formula & symmetry & case & lab value & method & remark & result \\
\hline
ordered Cd0.75Hg0.25Se & P-43m, #215 & - & - & r²SCAN+D3(BJ) & - & mean atomic volume 28.5 Å³ per atom \\
Cs2YbCl4 & I4/mmm & - & - & HSE06 & doubtful & calculated minimum direct energy gap 2.771 eV \\
CdO & Fm-3m, #225 & -1.6% equibiaxial strain in (001) & unstrained CdO (rocksalt, Fm-3m): highest zone-centre phonon 262 cm⁻¹ (infrared measurements) & PBEsol & without LO-TO splitting & highest phonon wavenumber at q = 0 (without LO–TO splitting) 303 cm⁻¹ \\
RbLiCdTe2 & I-4m2 & - & - & PBEsol & - & reciprocal of the direction-averaged inverse hole effective mass 0.372 m_e; G_Hill 10.55 GPa; E_VRH 27.01 GPa; elastic stiffness constant C11 46.67 GPa; elastic stiffness constant C12 7.15 GPa \\